Crystal, Space group, System, Method, Remark, Calculated band gap [eV], experimental value
Si, -, -, HSE06 hybrid DFT, -, 1.20, "band gap = 1.12 eV (298 K, undoped)"
orthorhombic TaNb3Se8, No. 65, -, DFT (PBEsol), -, 0.00, -
rutile-type SiO2, -, -, HSE06@PBE, -, 7.23, "optical gap = 8.75 eV (single crystal, 290 K, optical absorption threshold)"
Li2TaNbS6, R3, +1% biaxial strain in the (0001) plane, rSCAN, -, 1.06, -
trigonal Mo2Se3Te, No. 156, P3m1 order with 6% unlike pairs, GLLB-SC, -, 0.94, "Mo2Se3Te (alloy, P63/mmc): optical gap = 1.42 eV (1 layer, photoluminescence peak)"
orthorhombic ZrSi3O8, No. 42, -1% uniaxial strain along [001], HSE06@PBE, -, 6.54, -
hexagonal TaN, No. 194, on the lattice of ZrN, r2SCAN meta-GGA, -, 0.00, "unstrained TaN (ε, hexagonal, P-62m): band gap = 0 eV (a metal, no gap)"
θ-Al2O3, C2/m, +2.25% shear strain between [001] and [010], vdW-DF2, -, 4.36, "unstrained Al2O3 (θ, C2/m): band gap = 7.4 eV"
trigonal YGe2SbTe5, No. 156, at 4 GPa, HSE06@PBE, "doubtful: the step to a band edge, which was taken from another method's bands, may not hold here", 0.49, -
tetragonal YScInN3, No. 107, -, PBEsol0, -, 2.40, -
CuPt-ordered Ga2PAs, -, -, GW (G0W0@PBE), -, 1.84, "Ga2PAs (alloy, F-43m): band gap = 2.0 eV (300 K)"
rhombohedral W2MoN3, No. 146, -0.8% biaxial strain in the (0001) plane, DFT (PBE), -, 0.00, -
orthorhombic LaAlO3, No. 74, -1% biaxial strain in the (001) plane, DFT (PBEsol), -, 3.68, "unstrained LaAlO3 (R-3c): band gap = 5.6 eV (single crystal, optical measurement)"
orthorhombic SnGeSe2, No. 26, -, HSE06@PBE, -, 1.08, -
monoclinic NbMo3S3Se2Te3, No. 6, +1.5% uniaxial strain along [100], DFT-LDA, -, 0.00, -
cinnabar HgTe, -, -, HSEsol, -, 0.67, HgTe (F-43m): band gap = 0.0 eV (300 K)
rhombohedral AlP, No. 166, on the lattice of GaP, PBE+D3(BJ), -, 0.56, "unstrained AlP (F-43m): band gap = 2.52 eV (0 K, indirect)"
B2 CsCl, -, "+1% biaxial strain in the (111) plane, other dimensions held", revPBE+D3, -, 5.08, "unstrained CsCl (CsCl type, Pm-3m): band gap = 8.3 eV (mostly low-temperature values)"
tetragonal Ca3BiTaO7, No. 107, at 2 GPa, r2SCAN meta-GGA, -, 0.00, -
NbMoTe4, -, "2D slab, +1% biaxial strain in its plane", DFT-LDA, -, 0.00, -
TiZr2O6, P-3m1, -, r2SCAN meta-GGA, -, 2.33, -
ferroelectric LiNbO3, No. 161, -, HSE06@PBE, -, 5.46, "band gap = 4.2 eV (trigonal, single crystal)"
cubic Fe, No. 229, +0.8% biaxial strain in the (001) plane, r2SCAN meta-GGA, -, 0.00, "unstrained Fe (Im-3m): band gap = 0 eV (a metal, no gap)"
2H-SiC, No. 186, +0.75% biaxial strain in the (0001) plane, HSE06@PBE, -, 3.28, "unstrained SiC (2H, P63mc): band gap = 3.2 eV"